First-principles data

According to DFT (PBEsol), BaCa8As6 (R-3) has a lattice constant a of 8.295 Å, a lattice constant c of 21.92 Å, a density of 3.462 g/cm³, a mean distance to the nearest neighbour of 2.921 Å and a mean distance from As to its 7 nearest neighbours of 3.067 Å. According to r2SCAN meta-GGA, lithium niobite (LiNbO₂) has a lattice constant a of 2.903 Å, a lattice constant c of 10.42 Å, a density of 5.760 g/cm³, a mean distance to the nearest neighbour of 2.116 Å, a shortest distance from O to its first shell of neighbours of 2.109 Å and a longest distance from O to its first shell of neighbours of 2.136 Å. Experiment gives it a = 2.906, c = 10.447 Å (hexagonal, X-ray powder diffraction). According to r2SCAN meta-GGA, Ag1 La1 Mg1 Si2 (F222, no. 22) has a lattice constant a of 6.094 Å, a lattice constant b of 6.098 Å, a lattice constant c of 10.99 Å, a density of 5.324 g/cm³, a mean distance to the nearest neighbour of 2.663 Å and a mean distance from Si to its 5 nearest neighbours of 2.604 Å. At the r2SCAN+D3(BJ) level, Hf1 N2 Sc2 (R-3m, no. 166) shows a lattice constant a of 3.202 Å, a lattice constant c of 23.63 Å, a density of 7.039 g/cm³ and a mean distance to the nearest neighbour of 2.222 Å. At the r2SCAN meta-GGA level, Au8 Ba1 La2 Sr1 (Immm, no. 71) shows a lattice constant a of 4.717 Å, a lattice constant b of 8.402 Å, a lattice constant c of 15.63 Å, a density of 11.15 g/cm³ and a mean distance to the nearest neighbour of 2.958 Å. According to DFT (PBEsol), Cs1 Rb1 Se1 (P4₂/mmc, no. 131) has a lattice constant a of 5.767 Å, a lattice constant c of 8.138 Å, a density of 3.648 g/cm³ and a mean distance to the nearest neighbour of 3.529 Å. According to r2SCAN meta-GGA, In3 Mg1 (Pm-3m, no. 221) has a lattice constant a of 4.593 Å, a density of 6.319 g/cm³ and a mean distance to the nearest neighbour of 3.248 Å. As measured, it has a = 4.6 Å (L1_2 (AuCu3 type)). According to DFT (PBEsol), Ag1 Ca1 Sb1 (P6₃mc, no. 186) has a lattice constant a of 4.692 Å, a lattice constant c of 7.546 Å, a density of 6.225 g/cm³ and a mean distance to the nearest neighbour of 2.892 Å. According to r2SCAN meta-GGA, Al2 C1 O1 (R-3m, no. 166) has a lattice constant a of 3.060 Å, a lattice constant c of 29.22 Å, a density of 3.447 g/cm³, a mean distance to the nearest neighbour of 1.948 Å, a shortest distance from O to its first shell of neighbours of 1.886 Å and a longest distance from O to its first shell of neighbours of 1.991 Å. In experiments on Al2 C1 O1 (wurtzite type, P63mc), the density is 3.09 g/cm³ (X-ray density, x-ray diffraction). According to r2SCAN meta-GGA, Mo1 Nb1 W4 (C2/m, no. 12) (2 GPa) has a lattice constant a of 9.526 Å, a lattice constant b of 4.498 Å, a lattice constant c of 5.491 Å, a density of 15.95 g/cm³, a mean distance to the nearest neighbour of 2.741 Å and a shortest distance from Nb to its first shell of neighbours of 2.746 Å. According to r2SCAN meta-GGA, As2 Ga3 In1 Sb2 (Amm2, no. 38) (2 GPa) has a lattice constant a of 4.216 Å, a lattice constant b of 8.391 Å, a lattice constant c of 11.93 Å, a density of 5.644 g/cm³, a mean distance to the nearest neighbour of 2.528 Å and a shortest distance from Ga to its first shell of neighbours of 2.462 Å. At the r2SCAN meta-GGA level, Ge1 Ru3 Zn2 (P2/m, no. 10) shows a lattice constant a of 4.239 Å, a lattice constant b of 2.982 Å, a lattice constant c of 6.727 Å, a density of 10.43 g/cm³, a mean distance to the nearest neighbour of 2.546 Å and a mean distance from Ge to its 8 nearest neighbours of 2.544 Å. According to r2SCAN meta-GGA, Hf3GeO8 (P-43m) has a lattice constant a of 5.018 Å, a density of 9.673 g/cm³ and a mean distance to the nearest neighbour of 1.951 Å. According to r2SCAN meta-GGA, Ca2 S4 Th1 (Cmmm, no. 65) (under uniaxial strain of -3% in the [001] direction) has a lattice constant a of 8.112 Å, a lattice constant b of 11.66 Å, a lattice constant c of 4.016 Å, a density of 3.851 g/cm³, a mean distance to the nearest neighbour of 2.799 Å and a shortest distance from Th to its first shell of neighbours of 2.768 Å. According to r2SCAN meta-GGA, Ga1 Re1 Si1 (P4/nmm, no. 129) has a lattice constant a of 3.189 Å, a lattice constant c of 8.025 Å, a density of 11.56 g/cm³, a mean distance to the nearest neighbour of 2.566 Å and a mean distance from Re to its 14 nearest neighbours of 2.791 Å. In the lab, Ga1 Re1 Si1 (P4/nmm) shows a = 3.194, c = 8.054 Å (primitive tetragonal, ordered MoSi2-related, single crystal, 300 K, single-crystal X-ray diffraction). According to r2SCAN+D3(BJ), Ga1 In1 S1 Se1 (P3m1, no. 156) has a lattice constant a of 3.799 Å, a lattice constant c of 8.098 Å, a density of 4.849 g/cm³, a mean distance to the nearest neighbour of 2.497 Å, a shortest distance from Se to its first shell of neighbours of 2.595 Å and a longest distance from Se to its first shell of neighbours of 2.595 Å. According to r2SCAN meta-GGA, Cu2 Sn1 Te3 (Imm2, no. 44) ((001) in-plane biaxial strain of +1.6%) has a lattice constant a of 4.432 Å, a lattice constant b of 13.19 Å, a lattice constant c of 5.965 Å, a density of 5.985 g/cm³, a mean distance to the nearest neighbour of 2.623 Å and a shortest distance from Te to its first shell of neighbours of 2.584 Å. Measurements on Cu2 Sn1 Te3 (Imm2) find a = 4.274, b = 12.833 Å (powder XRD, on the paper's own axes). Measurements on unstrained Cu2 Sn1 Te3 (phase not stated) find a density of 6.23 g/cm³ (directly measured, not X-ray). At the r2SCAN meta-GGA level, Cu1 Ga1 Hg2 Se4 (I-4, no. 82) shows a lattice constant a of 5.928 Å, a lattice constant c of 11.55 Å, a density of 6.956 g/cm³, a mean distance to the nearest neighbour of 2.478 Å and a mean distance from Se to its 4 nearest neighbours of 2.552 Å. According to HSE06 hybrid DFT, As2 B2 Ga1 N1 (P3m1, no. 156) (3 GPa) has a lattice constant a of 3.297 Å, a lattice constant c of 8.139 Å, a density of 5.530 g/cm³, a mean distance to the nearest neighbour of 1.870 Å, a shortest distance from N to its first shell of neighbours of 1.557 Å and a longest distance from N to its first shell of neighbours of 1.557 Å. According to DFT (PBEsol), CuHg2GaTe3S (Cm) has a lattice constant a of 8.490 Å, a lattice constant b of 8.569 Å, a lattice constant c of 7.447 Å, a density of 7.039 g/cm³, a mean distance to the nearest neighbour of 2.471 Å and a β of the conventional cell of 124.2 °. According to r2SCAN meta-GGA, Rh2 Sn2 Sr1 (Fmmm, no. 69) has a lattice constant a of 6.276 Å, a lattice constant b of 6.278 Å, a lattice constant c of 11.51 Å, a density of 7.771 g/cm³, a mean distance to the nearest neighbour of 2.778 Å and a mean distance from Sr to its 16 nearest neighbours of 3.562 Å. According to r2SCAN meta-GGA, Pb2 S3 Se1 Sn2 (R-3m, no. 166) has a lattice constant a of 4.204 Å, a lattice constant c of 41.20 Å, a density of 6.532 g/cm³ and a mean distance to the nearest neighbour of 2.954 Å. According to DFT (PBEsol), Ag1 In1 Zr2 (Pmm2, no. 25) has a lattice constant a of 3.088 Å, a lattice constant b of 5.013 Å, a lattice constant c of 5.238 Å, a density of 8.297 g/cm³ and a mean distance to the nearest neighbour of 3.003 Å. At the DFT (PBEsol) level, K2 Li2 O4 Th1 (C2/m, no. 12) ((001) in-plane biaxial strain of -2.25%) shows a lattice constant a of 11.96 Å, a lattice constant b of 3.536 Å, a lattice constant c of 8.810 Å, a density of 4.683 g/cm³, a mean distance to the nearest neighbour of 2.179 Å and a shortest distance from Li to its first shell of neighbours of 1.926 Å.